Simulation summary

- ScZrGe in P4/nmm, no. 129: BEEF-vdW mean atomic volume 21.1 Å³/atom
- ZrTaWMo in Pm, no. 6: r2SCAN+rVV10 mean atomic volume 17.6 Å³/atom
- CoIrGe2 in Pmn21, no. 31: optB88-vdW mean atomic volume 15.2 Å³/atom
- Au5Cu in Pmmm, no. 47: r2SCAN mean atomic volume 16.5 Å³/atom
- BaCdSe2O6 in R-3, no. 148: r2SCAN+D3(BJ) mean atomic volume 16.1 Å³/atom; vs experimental value: BaCdSe2O6 (Pnma): volume 16.10 Å³/atom (273 K, diffraction)
- Sc3Cu3SiGe2 in P-62m, no. 189: optPBE-vdW mean atomic volume 16.3 Å³/atom
- stannite Cu2CdSnS4 in I-42m, at 6 GPa: PBEsol mean atomic volume 19.3 Å³/atom
- Ba3Sc4O9 in R-3, no. 148: MACE-MPA-0+D3(BJ) (machine-learned potential) mean atomic volume 14.5 Å³/atom